DFT results

Hf₂TaC₂ (space group #166)
functional: PBEsol
density: 13.53 g/cm³
mean distance to the nearest neighbour: 2.230 Å
lattice constant a: 3.210 Å
lattice constant c: 23.18 Å
mean distance from the Ta site to its 6 nearest neighbours: 2.252 Å

ordered Ni₄Sn₀.₅Ge₀.₅ (space group #12)
functional: r²SCAN
remark: without LO-TO splitting
highest zone-center phonon: 318 cm-1

BaMgAg (space group #187)
functional: HSE06
computed band gap: 0.00 eV

fluorite-type PtSn₂ (space group #225)
functional: rMS-RPBEl
computed band gap: 0.00 eV

LuCoIrGe2 (space group I-4m2), -1.5% biaxial strain in the (001) plane
functional: PBEsol
volume: 15.7 Å³/atom

Ir2Si (space group Fm-3m)
functional: SCAN
formation energy: -0.54 eV/atom

ordered ZrSi₁.₇₅Ge₀.₂₅ (space group #8)
functional: r²SCAN
density: 5.178 g/cm³
mean distance to the nearest neighbour: 2.581 Å
lattice constant a: 7.405 Å
lattice constant b: 7.351 Å
lattice constant c: 7.698 Å
β of the conventional cell: 103.9 °

ZrSi₃C₄ (space group #160)
functional: rev-vdW-DF2
electron effective mass: 0.57 m_e

AgCu₂SbSe₄ (space group #121)
functional: LDA
remark: doubtful: it includes the strain energy of another functional's geometry
formation energy: -0.10 eV/atom

FrLi₃S₂ (space group #164)
functional: PBEsol
lowest optical phonon at the zone centre (negative if imaginary): -65.01 cm⁻¹
mean electronic relative permittivity: 3.105
long-wavelength refractive index (mean over directions): 1.762
birefringence (extraordinary less ordinary index): -0.066

PbSi₄C₅ (space group #82)
functional: HSE06
computed band gap: 2.77 eV

Ta₂W₃Ge (space group #166)
functional: HSE06
computed band gap: 0.00 eV

ordered TiS₀.₅Se₀.₅Te (space group #6)
functional: BEEF-vdW
volume: 25.8 Å³/atom

NaLiO2 (space group P-6m2)
functional: PBEsol
volume: 10.9 Å³/atom

D1a WNi₄, -1% uniaxial deformation along [100]
functional: CHGNet 0.3.0 (machine-learned potential)
remark: without LO-TO splitting
highest zone-center phonon: 218 cm-1

CsAuCdTe₂ (space group #67)
functional: HSE06
computed band gap: 2.56 eV

VTe₂ (space group #186)
functional: PBEsol
remark: doubtful: it includes the strain energy of another functional's geometry
formation energy: -0.25 eV/atom

CaF₂ (space group #62)
functional: PET-MAD-S 1.6 (machine-learned potential)
volume: 12.3 Å³/atom
measured: CaF2 (Fm-3m): volume = 13.50 Å³/atom (100 K, diffraction)

HfMoSe₂Te₂ (space group #156)
functional: rVV10
lowest optical phonon at the zone centre (negative if imaginary): 23.46 cm⁻¹

ordered Mg₀.₇₅Zn₀.₂₅Te (space group #215), ε_biax = +4.5% in the (111) plane
functional: PBEsol
energy relative to the unstrained cell: 26.19 meV/atom
mean in-plane stress, positive in tension: 2.811 GPa

ordered CdSn₀.₅Ge₀.₅P₂ (space group #82)
functional: r²SCAN
electron effective mass: 0.09 m_e

NbF₄ (space group #14), with the lattice vectors of VF₄
functional: optB86b-vdW
computed band gap: 0.00 eV

Ti₅Sn (space group #65)
functional: r²SCAN
formation energy: -0.21 eV/atom

Sr2RuH6 (space group Fm-3m), +1% biaxial strain in the (001) plane
functional: LDA
computed band gap: 2.09 eV

Ag₂CdZrTe₄ (space group #121)
functional: HSE03
computed smallest direct gap: 1.386 eV

VOCl₂Br (space group #12)
functional: r²SCAN+D3(BJ)
remark: without LO-TO splitting
highest zone-center phonon: 420 cm-1

ordered LiIn₀.₅Ga₀.₅Te₂ (space group #82), at 8 GPa
functional: PBEsol
remark: without LO-TO splitting
highest zone-center phonon: 504 cm-1

HfNb₂ (space group #65), with the lattice vectors of TaNb₂
functional: PET-MAD-S 1.6 (machine-learned potential)
lowest optical phonon at the zone centre (negative if imaginary): 58.64 cm⁻¹

LaPdPb₂Si (space group #107), with the lattice vectors of LaPdGe₂Si
functional: r²SCAN
remark: without LO-TO splitting
highest zone-center phonon: 496 cm-1

Hf₂GaBi₃ (space group #115), at 3 GPa
functional: r²SCAN
volume: 23.3 Å³/atom

ordered CsO₄I₀.₅Br₀.₅ (space group #119)
functional: PBEsol
lowest optical phonon at the zone centre (negative if imaginary): -37.88 cm⁻¹
mean electronic relative permittivity: 2.610
long-wavelength refractive index (mean over directions): 1.615
birefringence (extraordinary less ordinary index): -0.013

ordered Mg₀.₂₅Cd₀.₇₅Se₀.₅Te₀.₅ (space group #35)
functional: r²SCAN
formation energy: -0.80 eV/atom